Simulation summary

1. Sn3SSeTe (C2/m), ordered, space group C2, 57% unlike pairs: AM05 calculated energy band gap 0.0 eV
2. NbAs2 (C2/m), started as C2/m: B3PW91 (remark: doubtful) calculated energy band gap 0.5 eV [lab value: band gap 0 eV (a metal, no gap)]
3. Hf6AlGaN2 (hafnium aluminum gallium nitride) (Amm2), under uniaxial strain of -0.8% in the [001] direction: BEEF-vdW calculated energy band gap 0.0 eV
4. intermetallic CaPb2 (R-3m): hybrid DFT (HSE06) calculated energy band gap 0.0 eV